DFT results

* CsCl-type AlRu, uniaxial strain ∥ [111]: -1%: LDA lowest optical phonon frequency at Γ (imaginary shown as negative) 318.6 cm-1
* SnS, sheet, -1.5% biaxial strain in its plane: PET-OMat-S (machine-learned potential) lowest optical phonon frequency at Γ (imaginary shown as negative) 50.32 cm-1
* δ′-NbN (P6$_3$/mmc): PET-MAD-S 1.6 (machine-learned potential) lowest optical phonon frequency at Γ (imaginary shown as negative) 174.8 cm-1
* tetragonal SnO, uniaxial strain ∥ [001]: +1.6%: LDA lowest optical phonon frequency at Γ (imaginary shown as negative) 114.6 cm-1
* 2H-CuAlO$_2$ (P6$_3$/mmc), at 4 GPa: GGA-PBEsol lowest optical phonon frequency at Γ (imaginary shown as negative) 70.52 cm-1, average high-frequency dielectric constant 5.709; vs observed: CuAlO2 (R-3m) at ambient pressure: electronic permittivity = 5.1 (single crystal, in the basal plane, fit to refractive-index dispersion from interference fringes)
* tetragonal calcium tantalum oxide CaTa$_2$O$_6$ (P4$_2$/mnm): PET-OMat-S (machine-learned potential) lowest optical phonon frequency at Γ (imaginary shown as negative) 41.21 cm-1
* BiCu2PS2 (I4/mmm): MACE-MPA-0 (machine-learned potential) lowest optical phonon frequency at Γ (imaginary shown as negative) -73.12 cm-1
* tetragonal yttrium tantalum oxide YTaO$_4$ (P$\bar{4}$m2): SevenNet-0 (machine-learned potential) lowest optical phonon frequency at Γ (imaginary shown as negative) -133.8 cm-1